BaSnZrTiO6 (space group P4mm, #99)
functional: DFT-PBEsol
calculated minimum direct energy gap: 2.008 eV

ZnRhTe (space group F-43m, #216)
functional: DFT-r2SCAN
formation energy: -0.3 eV per atom

Ti3NbAl12 (space group Im-3m, #229)
functional: DFT-r2SCAN
cell volume per atom: 16 Å³/atom

TaRuP (space group Pnma, #62)
functional: PET-OMat-S (machine-learned potential)
formation energy: -0.8 eV per atom

Sn3NO4F3 (space group R3, #146)
functional: SevenNet-l3i5 (machine-learned potential)
lowest q = 0 optical phonon frequency ν_opt (minus sign if imaginary): 51.13 cm⁻¹

Fe3Au8 (space group C2/m), on the lattice of Fe3Pd8
functional: DFT (LDA)
total magnetic moment per atom: 0.8 μB per atom

HfCr2In (space group P4/mmm)
functional: DFT-PBEsol
remark: not the ground state
B0: 122 GPa

Au2InSn (space group Pm, #6), Pm-ordered, unlike-pair fraction 0%
functional: DFT-PBEsol
cell volume per atom: 22 Å³/atom

Hf3Ti2In3 (space group Immm), +3.6% shear strain between [001] and [100]
functional: HSEsol+SOC
N(E) within ~0.2 eV of EF: 0.533 states/eV per atom

SrCu2O4 (space group I41/a)
functional: DFT-PBEsol
photon energy at which the absorption coefficient reaches 10 μm⁻¹: 1.226 eV
R(589 nm): 37.18 %
RI at 589 nm: 3.446
absorption index k at 589 nm: 1.475
RI at 193 nm: 1.885
absorption index k at 193 nm: 0.564

IrNi7 (space group Fm-3m, #225), ε_[001] = +1.5%, uniaxial
functional: PBEsol+DMFT
calculated energy gap: 0.0 eV

GeC (space group P63/mmc), -2.4% uniaxial strain along [0001]
functional: GW (G₀W₀@HSE06)
calculated energy gap: 0.8 eV

Mn4BC (space group P4/mbm, #127)
functional: PET-OMat-S (machine-learned potential)
remark: without LO-TO splitting
maximum zone-center phonon frequency (no LO-TO splitting): 632 cm⁻¹

Lu5BiTe4 (space group Immm, #71)
functional: PET-OMAD-S (machine-learned potential)
remark: doubtful: it relaxed to a cell whose proportions differ from the given one's by over 8%
lowest q = 0 optical phonon frequency ν_opt (minus sign if imaginary): -60.40 cm⁻¹

ZrNbO4 (space group R-3m)
functional: DFT-PBEsol
formation energy: -2.9 eV per atom

Cs2PdNiH6 (space group P-3m1)
functional: DFT-HSE06
electron effective mass m*: 0.40 m0

BaTiAs2O8 (space group P-3, #147)
functional: DFT-PBEsol
formation energy: -2.1 eV per atom

Li2MgSn (space group F-43m)
functional: PBEsol+D3
N(E) within ~0.2 eV of EF: 0.088 states/eV per atom

tetrataenite (FeNi)
functional: DFT (LDA)
total magnetic moment per atom: 1.6 μB per atom
lab value: Fe0.5Ni0.5 (alloy, Fm-3m): saturation moment per atom 1.65 μB (magnetisation)

C28H24N2O4S4 (space group P-1, #2), pressurized to 3 GPa
functional: r2SCAN+D3(BJ)
first-shell H bond distance (max.): 1.095 Å
(V − V0)/V0: -12.59 %

MoS3 (space group Pnma), -1.2% biaxial strain in the (001) plane
functional: B3LYP
calculated energy gap: 1.9 eV

InSc2Al4N7 (space group R3m)
functional: DFT-PBEsol
hole effective mass mh* harmonically averaged over directions: 0.721 m0

C20H12N4S4 (space group C2/c, #15), pressurized to 1 GPa
functional: r2SCAN+D3(BJ)
lowest q = 0 optical phonon frequency ν_opt (minus sign if imaginary): 30.89 cm⁻¹

IrNi6Cu (space group P4/mmm)
functional: SevenNet-0 (machine-learned potential)
elastic stiffness coefficient c44: 106.8 GPa
polycrystalline Poisson's ratio ν (Hill average): 0.361
longitudinal wave speed cL in a polycrystal: 5.426 km/s
transverse sound velocity vt of the polycrystalline aggregate: 2.531 km/s
Debye temperature ΘD from the average sound velocity: 376.9 K